With PBEsol, we obtain for the (100) surface of RuCuAl4 (P21/m) (12.4 Å film) a specific surface energy of 1.6 J m-2.
Calculations on a (11-20)-oriented surface of PbGe3 (P3m1) (10.5 Å film) with PET-MAD-S 1.6 (machine-learned potential) yield a specific surface energy of 0.7 J m-2.
Calculations on a two-dimensional crystal of β-gallium monoselenide (P63/mmc) (2 layers) with LDA yield a cleavage energy of 0.1 J m-2.
Calculations on a (100)-oriented surface of ZrGa3 (I4/mmm) (7.8 Å film) with PBE yield a density of states within about 0.2 eV of the Fermi energy of 0.682 states/eV per atom.
Calculations on the (010) surface of C54 TiGe2 (Fddd) (8.7 Å film) with PBE+rVV10L yield a density of states within about 0.2 eV of the Fermi energy of 0.555 states/eV per atom.
Calculations on a (11-20)-oriented surface of BaCd2SbBi (P3m1) (9.9 Å film) with PBE yield a specific surface energy of 0.3 J m-2.
With LDA+U, we obtain for a (110)-oriented surface of zincblende zinc monoselenide (12.2 Å film) (remark: doubtful: it includes the strain energy of another functional's geometry) a specific surface energy of 0.5 J m-2. As measured, it has a surface energy of 0.6 J/m² ((110) face, fracture energy, fracture experiments).
With PBEsol, we obtain for Ga substituting for Si in fluorite-type CoSi2 (Fm-3m) (1 in 16) a length of lattice vector a of 5.347 angstrom, a ⟨d⟩ from the doped site to its 4 NNs of 2.369 angstrom and a volume change per atom of 1.141 %.
Calculations on a two-dimensional crystal of MoTe2 (molybdenum(IV) telluride) (P21/m) (2 layers) with PBE+D3(BJ) (remark: doubtful) yield a vertical height h between the lowest and highest atoms of 10.87 angstrom and a mean interlayer d-spacing of 6.749 angstrom.
Calculations on CdMnZnTe3 (Imm2) with LDA yield a max. atomic spin moment ms of 4.552 μ_B.
With r2SCAN, we obtain for LaRhGe3 (I4mm) a length of lattice vector a of 4.437 angstrom, a length of lattice vector c of 10.08 angstrom, a volumetric mass density of 7.697 g cm⁻³, a mean nearest-neighbour distance of 2.590 angstrom and a smallest interatomic separation of 2.409 angstrom. As measured, LaRhGe3 (I4mm) has a = 4.423 Å (single crystal, 300 K, single-crystal X-ray diffraction).
With PBEsol, we obtain for In2SeS (Pmn21) an effective mass of electrons of 0.32 mₑ.
With revPBE+D3(BJ), we obtain for the (110) surface of AuIn (P4/mmm) (10.4 Å film) (remark: doubtful: it includes the strain energy of another functional's geometry) a specific surface energy of 1.0 J m-2.
With PET-OMAD-S (machine-learned potential), we obtain for In3Ga2P4As (R3m) an E_form of -0.2 eV atom⁻¹.
With PBE, we obtain for a (11-20)-oriented surface of GaAlInP3 (P3m1) (7.9 Å film) a calculated minimum vertical band gap of 1.613 eV.
Calculations on a neutral vacancy on the W sublattice (V_W) in HfWN2 (P-6m2) (36-atom cell) with PBE yield a density of states within about 0.4 eV of the Fermi energy of 0.368 states/eV per atom.
Calculations on a neutral Ge-on-Ti antisite in TiReGe (P31m) (27-atom cell, from the pure elements) with rSCAN (remark: doubtful: it includes the strain energy of another functional's geometry) yield a ΔEf of 3.8 eV.
With MACE-MPA-0 (machine-learned potential), we obtain for wurtzite-stannite Cu2MnSiS4 an E_form of -0.5 eV atom⁻¹.
With r2SCAN, we obtain for a (11-20)-oriented surface of InAl2BP4 (P3m1) (7.5 Å film) a CBM depth below vacuum of 3.9 eV.
With r2SCAN, we obtain for a (010)-oriented surface of Sb4Te5Se (Cm) (6.3 Å film) a calculated band gap of 0.0 eV.
With PBE, we obtain for InGaAlAs3 (P3m1) (remark: doubtful: the gap is so narrow that the bands may be inverted) a harmonic average of the effective mass of holes over crystal directions of 0.070 mₑ.
Calculations on the (11-20) surface of CdZnSSe (P3m1) (4.1 Å film) with revPBE yield a CBM depth below vacuum of 3.5 eV.
Calculations on a (11-20)-oriented surface of BeMgO2 (P3m1) (9.1 Å film) with r2SCAN (remark: doubtful: it includes the strain energy of another functional's geometry) yield a specific surface energy of 0.7 J m-2.
Calculations on delafossite PdCoO2 (R-3m) with PBEsol+U (remark: doubtful) yield a density of states within about 0.2 eV of the Fermi energy of 0.147 states/eV per atom.